DFT results

t-HfO2, +2% (001) biaxial strain by r2SCAN meta-GGA (remark: without LO-TO splitting) -> highest zone-center phonon 661 cm-1 [expt.: unstrained HfO2 (P21/c): highest zone-centre phonon 773 cm⁻¹ (Raman scattering)]
antifluorite Mg2Sn [Fm-3m] by GGA-PBE (remark: without LO-TO splitting) -> highest zone-center phonon 209 cm-1 [expt.: highest zone-centre phonon 221 cm⁻¹ (antifluorite, ceramic, 300 K, Raman spectroscopy)]
ordered Al0.5Ga0.5P [P3m1] by RPBE (remark: without LO-TO splitting) -> highest zone-center phonon 417 cm-1
Pb2TiSnO6 [P4/mmm] by SevenNet-0 (machine-learned potential) (remark: without LO-TO splitting) -> highest zone-center phonon 715 cm-1
LaLi2Al3 [P6/mmm] by MACE-MPA-0 (machine-learned potential) (remark: without LO-TO splitting) -> highest zone-center phonon 468 cm-1
TiSiC2 [P63mc] by GGA-PBEsol (remark: without LO-TO splitting) -> highest zone-center phonon 791 cm-1
Ca2HfPtO6 [C2/m] by PET-OMat-S (machine-learned potential) (remark: without LO-TO splitting) -> highest zone-center phonon 700 cm-1
RuWO5 [Amm2] by CHGNet 0.3.0 (machine-learned potential) (remark: without LO-TO splitting) -> highest zone-center phonon 738 cm-1